{"formula": "Cs5KSb2", "sg": "P-6m2", "xc": "DFT (r2SCAN)", "volume [Å³ per atom]": 54}
{"formula": "Al6N5As", "sg": "R3", "case": "-1% (0001) biaxial strain", "xc": "DFT (PBEsol)", "volume [Å³ per atom]": 12}
{"formula": "fcc Ni", "case": "+1.5% (110) biaxial strain", "xc": "SevenNet-0 (machine-learned potential)", "volume [Å³ per atom]": 11, "experiment": "unstrained Ni (Fm-3m): volume 10.94 Å³/atom (diffraction)"}
{"formula": "Pt2Pd3Si4", "sg": "P3m1", "case": "under 2.5 GPa", "xc": "HISS", "volume [Å³ per atom]": 15}